Computed values

Crystal, Space group, Case, Theory, Remark, Result, experiment
MgBeGe₂Sb₄, I-4, -, DFT (PBEsol), -, C44 30.91 GPa; Poisson's ratio from the Hill-averaged bulk and shear moduli 0.289; longitudinal sound velocity vl (polycrystalline) 4.078 km/s; polycrystalline transverse sound velocity 2.221 km/s; elastic-constant Debye temperature TD 243.1 K, -
HfNbMo6, P4/mmm, -, DFT (PBEsol), -, C33 420.2 GPa; C44 77.52 GPa; Poisson's ratio from the Hill-averaged bulk and shear moduli 0.323; longitudinal sound velocity vl (polycrystalline) 5.812 km/s; polycrystalline transverse sound velocity 2.975 km/s; elastic-constant Debye temperature TD 393.5 K, -
Be₂Ge₂BiSb₃, C2, -, SCAN, doubtful: it includes the strain energy of another functional's geometry, E_f 0.09 eV atom⁻¹, -
La₂AsSb, P4/mmm, -, hybrid DFT (HSE06), -, min. optical phonon freq. at Γ (imag. as negative) 66.84 cm-1, -
MnNi₃Ga₂, P-3m1, "+1.5% (0001) biaxial strain, out-of-plane dimension fixed", DFT (PBEsol), -, net magnetization 0.65 μ_B/atom, -
RbCuSe, P6₃/mmc, at the lattice parameters of KCuSe, DFT (r2SCAN), -, calculated Eg 0.84 eV, -
Rb₂NaKH₄, Cmmm, -, PET-OMAD-S (machine-learned potential), -, Hill-averaged shear modulus GH 8.86 GPa; E_Hill 21.85 GPa; Poisson's ratio from the Hill-averaged bulk and shear moduli 0.233; longitudinal sound velocity vl (polycrystalline) 3.398 km/s; polycrystalline transverse sound velocity 2.006 km/s; elastic-constant Debye temperature TD 235.0 K, -
Mg₂Pd₃Ga, P-3m1, at the lattice parameters of Mg₂Pd₃Sn, OFR2, -, calculated Eg 0.00 eV, -
HfRh₂Cu, Fm-3m, -, optB86b-vdW, -, E_f -0.61 eV atom⁻¹, -
LiPtGa, P63/mmc, on the lattice of ZrPtGa, DFT (r2SCAN), -, calculated Eg 0.00 eV, -
In₅SnBiSb₂Te, P1, -, MACE-MPA-0+D3(BJ) (machine-learned potential), -, Hill-averaged shear modulus GH 12.92 GPa; E_Hill 35.06 GPa; highest phonon frequency at q = 0 for the cell used in the calculation 188.4 cm-1; ΔH_mix relative to In₅SnSb₃Te (P1) and In₅SnBi₃Te (P1) 1.064 meV/atom; Poisson's ratio from the Hill-averaged bulk and shear moduli 0.357; longitudinal sound velocity vl (polycrystalline) 3.135 km/s, -
In₂PdNi, P4/mmm, -, PET-OMat-S (machine-learned potential), without LO-TO splitting, highest phonon wavenumber at q = 0 (without LO–TO splitting) 179 cm-1, -
Zn₂SnTe₂Se₂, P2, at 2 GPa, HISS, "doubtful: the k-points may have missed a band edge, or a crossing of bands", calculated Eg 0.92 eV, -
Cd2Sn2As2PSb, C2, -, MS2, doubtful: it includes the strain energy of another functional's geometry, ΔH_mix relative to Cd₂Sn₂As₃Sb (C2) and Cd₂Sn₂P₃Sb (C2) -2.212 meV/atom, -
MgPb₃Se₃Te, R3m, -, DFT (PBEsol), -, bulk modulus K 28 GPa, -
rutile GeO₂, P4₂/mnm, ε_biax = -0.75% in the (110) plane, TPSSh, -, calculated lowest direct bandgap 3.229 eV, "unstrained GeO2 (rutile, P42/mnm): band gap 4.68 eV"
PNSe, P3₂, -, DFT (r2SCAN), doubtful, average electron effective mass 0.97 m₀, -
B₂NP, Pmn2₁, at 6 GPa, EV93, -, calculated Eg 0.42 eV, -
TaW2CN2, Amm2, -, DFT (PBEsol), -, electrical resistivity at 300 K 31.2 micro-ohm cm, -
BaSrLaTaO₆, R3, -, DD-RSH-CAM, -, calculated Eg 6.40 eV, -
BaIn2Te3Se, C2, -, r²SCAN+SOC, -, mh* (harmonic average over directions) 0.531 m₀; ΔH_mix relative to BaIn₂Te₄ (I422) and BaIn₂Se₄ (I422) 11.40 meV/atom, -
NbS₂, R-3m, ε_biax = -0.5% in the (0001) plane, r²SCAN+D3(BJ), without LO-TO splitting, highest phonon wavenumber at q = 0 (without LO–TO splitting) 406 cm-1, "unstrained NbS2 (3-layer polytype, R3m): highest zone-centre phonon 450 cm⁻¹ (Raman spectroscopy)"
Ba2PtAu, Amm2, at 3 GPa, DFT-LDA, -, "near-Fermi-level density of states (DOS, window half-width ≈ 0.2 eV) 0.534 states/eV per atom; ⟨vF⟩ 5.318 10⁵ m/s", -
SnSi₅C₆, P3m1, -, DFT (PBEsol), -, bulk modulus K 201 GPa, -
Sr₂PdZn, R3m, -, DFT-LDA, -, E_f -0.42 eV atom⁻¹, -
Au₂CdGeTe₄, I-42m, -, OFR2, -, "near-Fermi-level density of states (DOS, window half-width ≈ 0.2 eV) 0.102 states/eV per atom", -
Ba₃SrAsBiO, Imm2, -, DFT (PBEsol), -, longitudinal sound velocity vl (polycrystalline) 3.382 km/s; polycrystalline transverse sound velocity 1.903 km/s; elastic-constant Debye temperature TD 196.9 K, -
CdS, P4₂/mnm, -, DFT (r2SCAN), -, min. optical phonon freq. at Γ (imag. as negative) 16.90 cm-1; lattice thermal conductivity parallel to c (300 K) 7.338 W m⁻¹ K⁻¹, "CdS (phase not stated): thermal conductivity 0.2 W/(cm K) (along c, 300 K, lattice part)"
Ba₂CuNiO₄, C2/m, ε_biax = -1% in the (001) plane, DFT (PBEsol), without LO-TO splitting, highest phonon wavenumber at q = 0 (without LO–TO splitting) 569 cm-1, -
Ta₂VAlN₂, P4/nmm, -, DFT (PBEsol), without LO-TO splitting, highest phonon wavenumber at q = 0 (without LO–TO splitting) 533 cm-1, -
CaSnF6, P312, -, DD-RSH-CAM, -, calculated lowest direct bandgap 12.86 eV, -
InAl₄N₅, I-4m2, -, r²SCAN+D3(BJ), -, average volume per atom 11.2 Å3/atom, -